Calculated properties

| compound | symmetry | functional | remark | result | measured |
|---|---|---|---|---|---|
| trinickel boride | Pnma, orthorhombic | GGA-PBEsol | - | lattice constant a 5.133 Å; lattice constant b 6.549 Å; lattice constant c 4.334 Å | a = 5.222, b = 6.617, c = 4.392 Å (293 K, diffraction, on the paper's own axes) |
| beta-tripotassium hexafluoroaluminate | - | B3LYP | - | lattice constant a 13.482 Å; lattice constant c 8.698 Å | - |
| MnCu₆La₄S₁₀ | P1̄, triclinic | HSE06+D3 | D3 may have made this false | lattice constant a 6.518 Å; lattice constant b 7.235 Å; lattice constant c 8.661 Å; cell angle α 83.65 degrees; cell angle β 74.68 degrees; cell angle γ 89.93 degrees | - |
| Fe2P-type Pt₂Ge | - | r²SCAN+D3 | - | lattice constant a 6.694 Å; lattice constant c 3.531 Å | a = 6.67, c = 3.52 Å (C22) |
| Cd₂EuP₂ | P3̄m1, trigonal | HSE06+D3 | - | lattice constant a 4.270 Å; lattice constant c 7.024 Å | a = 4.325, c = 7.177 Å (trigonal CaAl2Si2-type, 298 K, XRD) |
| mercury(II) sulfate | Pmn2₁, orthorhombic | optB88-vdW | - | lattice constant a 6.651 Å; lattice constant b 4.831 Å; lattice constant c 4.894 Å | a = 6.572, b = 4.778, c = 4.812 Å (diffraction, on the paper's own axes) |
| orthorhombic vanadia | Pmmn, orthorhombic | r²SCAN+rVV10 | - | lattice constant a 3.535 Å; lattice constant b 11.564 Å; lattice constant c 4.222 Å | a = 3.562 Å (12 K, X-ray powder diffraction, on the paper's own axes) |
| MgCu2-type lanthanum dialuminide | - | SCAN | - | lattice constant a 8.112 Å | a = 8.153 Å |
| wurtzite-stannite copper cadmium germanium sulfide | Pmn2₁, orthorhombic | GGA-PBEsol | - | lattice constant a 7.639 Å; lattice constant b 6.492 Å; lattice constant c 6.250 Å | a = 7.702, b = 6.549, c = 6.293 Å (orthorhombic wurtzite-like, diffraction, on the paper's own axes) |
| Bi₂Mg₂Ca | P3̄m1, trigonal | vdW-DF3-opt2 | - | lattice constant a 4.746 Å; lattice constant c 7.623 Å | a = 4.73, c = 7.68 Å (diffraction) |
| MnKCs₂F₆ | Fm3̄m, cubic | PBE+D3 | - | lattice constant a 9.113 Å | a = 9.067 Å (single crystal, single-crystal X-ray diffraction) |
| potassium tantalum oxide | Pm3̄m, cubic | optB88-vdW | - | lattice constant a 4.012 Å | a = 3.989 Å (perovskite, cubic, 298 K) |
| CuAu-type IrNb | - | GGA-PBEsol | - | lattice constant a 2.840 Å; lattice constant c 3.857 Å | a = 2.85, c = 3.861 Å (diffraction) |
| Sn2P2S6 | Pc | r²SCANh | - | lattice constant a 6.586 Å; lattice constant b 7.585 Å; lattice constant c 11.959 Å; cell angle β 123.93 degrees | a = 6.523 Å (293 K, X-ray powder diffraction, on the paper's own axes) |
| SnBa₂CsS₄Cl | P2₁/c, monoclinic | r2SCAN meta-GGA | - | lattice constant a 10.038 Å; lattice constant c 12.678 Å; cell angle β 90.89 degrees | - |
| zircon-type YAsO4 | I41/amd | r²SCAN+D4 | - | lattice constant a 7.046 Å; lattice constant c 6.288 Å | a = 7.039, c = 6.272 Å (chernovite, single crystal) |
| gamma-nickel | - | r²SCAN+D4 | - | lattice constant a 3.468 Å | a = 3.52 Å |
| alpha-zirconium | P6₃/mmc, hexagonal | DFT-LDA | - | lattice constant a 3.146 Å; lattice constant c 5.085 Å | a = 3.22, c = 5.123 Å (hcp) |
| SnAg₂BaS₄ | I222, orthorhombic | r2SCAN meta-GGA | - | lattice constant a 6.862 Å; lattice constant b 7.232 Å; lattice constant c 8.188 Å | a = 6.854, b = 7.127, c = 8.117 Å (diffraction, on the paper's own axes) |
| ZnBr2 | I41/acd | B3LYP | it relaxed far from the starting structure | lattice constant a 13.357 Å; lattice constant c 21.716 Å | a = 11.434, c = 21.8 Å |
| ReSi | P213 | DFT-LDA | - | lattice constant a 4.733 Å | a = 4.775 Å (powder) |
| Lu5Ge3 | P63/mcm | LAK | - | lattice constant a 8.325 Å; lattice constant c 6.241 Å | a = 8.24, c = 6.17 Å (hexagonal) |
| dysprosium monoarsenide | Fm3̄m, cubic | optB88-vdW | - | lattice constant a 5.800 Å | a = 5.79 Å (NaCl type, 298 K) |
| Ti5Si3 | P63/mcm | HSE06 hybrid DFT | - | lattice constant a 7.416 Å; lattice constant c 5.104 Å | a = 7.47 Å (hP16) |
| MgZn2-type Al₂Hf | - | MS2 | - | lattice constant a 5.210 Å; lattice constant c 8.636 Å | a = 5.241, c = 8.674 Å (powder X-ray diffraction) |
| NaScSe₂O₆ | Pnma, orthorhombic | r2SCAN meta-GGA | - | lattice constant a 12.793 Å; lattice constant b 5.497 Å; lattice constant c 8.149 Å | a = 12.807, b = 5.465, c = 8.141 Å (298 K, diffraction, on the paper's own axes) |
| Sn₄Ni₃ | C2/m, monoclinic | r2SCAN meta-GGA | - | lattice constant a 12.181 Å; lattice constant b 4.060 Å; lattice constant c 5.200 Å; cell angle β 105.09 degrees | a = 12.214, b = 4.06, c = 5.219 Å (diffraction, on the paper's own axes) |
| BiRbGeS₄ | P2₁/c, monoclinic | r²SCAN+rVV10 | - | lattice constant a 6.570 Å; lattice constant b 6.784 Å; lattice constant c 17.804 Å; cell angle β 108.32 degrees | - |
| TmPt3 | Pm-3m | DFT-LDA | - | lattice constant a 3.996 Å | a = 4.042 Å (ordered Cu3Au type) |
| CoSc₂ | I4/mcm, tetragonal | optB88-vdW | - | lattice constant a 6.241 Å; lattice constant c 5.622 Å | a = 6.375, c = 5.616 Å (CuAl2 type) |
| hexagonal lanthanum(III) bromide | - | HSE06 hybrid DFT | - | lattice constant a 8.080 Å; lattice constant c 4.492 Å | a = 7.97, c = 4.51 Å (Y(OH)3 type) |
| Heusler InTiPd₂ | - | vdW-DF3-opt2 | - | lattice constant a 6.400 Å | a = 6.365 Å |